Formula	Symmetry	Case	lab value	Functional	Remark	Result
triclinic Sn12AgSi16P3	P1	-	-	hybrid DFT (HSE06)	-	calculated least direct gap 0.25 eV; calculated band gap with spin-orbit coupling 0.15 eV
TaPt2	Immm	(001) surface	-	DFT (r2SCAN)	-	work function 5.24 eV
orthorhombic CrOF	Pmmn	-	-	r²SCAN+U+rVV10	-	density 4.50 g/cm³; energy above competing phases 43 meV/atom
orthorhombic Hf3CN2	Immm	-	-	DFT (r2SCAN)	-	elongation of the equilibrium shape 1.01; flatness of the equilibrium shape 1.019; mean surface energy of the equilibrium shape 1.81 J/m²; formation energy of a 5 nm particle -1.486 eV per atom; sphericity of the equilibrium shape 0.82
tetragonal copper mercury aluminum selenide (CuHg2AlSe4)	I-4	chlorine interstitial	-	the study of a defect (r²SCAN, against HSE06's band edges)	-	defect's formation energy in mid-gap, under the growth that favours it 1.90 eV; interstitial's formation energy in mid-gap, from its element 0.35 eV
tetragonal Ni12SiAs3	P4/mmm	-	-	DFT (r2SCAN)	the magnetic order is undecided	largest atomic moment 0.20 μB; magnetisation 0.06 T; size of the spin polarisation at Fermi level 17 %; lead of parallel spins over the best other order 0.0 meV per magnetic atom
rhombohedral La3Ga4 intermetallic	R-3	-	-	DFT (r2SCAN)	-	volume 25.7 Å³ per atom
monoclinic copper palladium selenide (Cu2Pd3Se4)	P21/c	-	-	DFT (r2SCAN)	-	net moment 0.00 μB per atom
rhombohedral sodium iridium oxide (NaIrO2)	R-3m	-	-	DFT (r2SCAN)	-	calculated least direct gap 2.21 eV
trigonal Sc3PtCu2 intermetallic	P-3m1	-	-	DFT (r2SCAN)	-	root-mean-square Fermi velocity 4.66 10⁵ m/s; plasma frequency along a 4.29 eV; plasma frequency along b 4.29 eV; plasma frequency along c 4.24 eV
tetragonal cadmium diarsenide	I4122	-	formation enthalpy -23.4 kJ/mol (emf of a molten-salt cell)	r²SCANh	-	energy of formation -0.16 eV per atom
rhombohedral indium gallium oxide (InGaO2)	R-3m	hydrogen interstitial	-	DFT (r2SCAN)	-	volume that one added H atom takes up 11.2 Å³; change of the cell's net moment with one H atom added 0.00 μB
cubic magnesium nickel vanadium oxide (Mg24Ni7VO32)	Pm-3m	-	-	r²SCAN+U	-	energy of formation -2.63 eV per atom
triclinic hafnium tungsten oxide (Hf7WO16)	P1	(010)-oriented surface	-	DFT (r2SCAN)	may be polar	surface energy 1.49 J/m²
Ta7Nb8PtC16	P-1	(01-3) surface	-	DFT (r2SCAN)	-	work function 3.87 eV
orthorhombic InZnON	Pca21	-	-	r²SCAN+rVV10	-	net moment 0.00 μB per atom
Ba7LuAl16O32	P1	-	-	DFT (r2SCAN)	-	density 4.18 g/cm³; energy above competing phases 52 meV/atom; cohesive energy 6.26 eV/atom
ScAg3Zn8	Pm-3m	-	-	DFT (r2SCAN)	-	volume 16.1 Å³ per atom
orthorhombic yttrium nickel germanide (Y3Ni6Ge5)	Immm	-	-	DFT (r2SCAN)	-	volume 15.5 Å³ per atom
Y3Zr(PO4)4	P1	-	-	DFT (r2SCAN)	-	density 4.56 g/cm³; energy above competing phases 106 meV/atom; cohesive energy 6.32 eV/atom
tetragonal lanthanum magnesium germanide (LaMgGe2)	I41/amd	-	-	DFT (r2SCAN)	-	calculated band gap 0.00 eV
tetragonal TlRb4SbCl12	P4/mmm	-	-	r²SCAN+rVV10	-	elongation of the equilibrium shape 1; flatness of the equilibrium shape 1.02; mean surface energy of the equilibrium shape 0.16 J/m²; formation energy of a 5 nm particle -1.580 eV per atom
monoclinic nickel metasilicate	C2/c	neutral nickel vacancy, nickel chemical potential at its upper limit	-	r²SCAN+U	-	defect formation energy 4.85 eV
orthorhombic barium yttrium copper telluride (BaYCuTe3)	Cmcm	(010)-oriented surface, slab: large	-	the study of adsorption in HSE06+D4 (starting from r²SCAN's structures)	at this coverage	adsorption energy of H by HSE06+D4 0.95 eV
CsCl-type IrSc(211) surface	-	-	-	DFT (PBEsol)	-	surface energy 2.30 J/m²
Zr2CuSb3	P-4m2	-	-	DFT (r2SCAN)	-	bulk modulus 98 GPa
β-lead(II) oxide	-	-	band gap 2.8 eV (massicot (β), approximate value); PbO (P4/nmm): smallest direct gap 2.84 eV (300 K, optical absorption)	hybrid DFT (HSE06)	-	calculated least direct gap 3.26 eV; calculated band gap with spin-orbit coupling 2.85 eV
Hg8Zn7TiO16	C2/m	(11-20) surface	-	DFT (r2SCAN)	-	surface energy 0.37 J/m²
cubic titanium tungsten cobalt germanide (Ti7WCo16Ge8)	Fm-3m	-	-	DFT (r2SCAN)	-	net moment 0.56 μB per atom
tetragonal titanium tungsten silicide (Ti2WSi2)	P4/mbm	(111)-oriented surface	-	DFT (PBEsol)	-	surface energy 2.51 J/m²
triclinic yttrium niobium fluoride (Y11NbF36)	P1	-	-	hybrid DFT (HSE06)	-	calculated least direct gap 3.34 eV
scheelite-type hafnium germanate(001) surface	-	-	-	band alignment in G0W0 (on r²SCAN's bands)	-	ionisation energy by G0W0 at the most stable face 9.38 eV; electron affinity by G0W0 at the most stable face 2.47 eV